First-principles data

GaBN2 [Pmma, #51] / PBE0@PBE / calculated E_gap: 4.39 eV
LaOBr [P4/nmm, #129], constrained to the YOBr lattice / vdW-DF-cx (remark: doubtful: it relaxed to a cell whose proportions differ from the given one's by over 8%) / calculated E_gap: 3.30 eV [experiment: unstrained LaOBr (P4/nmm): band gap = 5.35 eV (powder, diffuse reflectance)]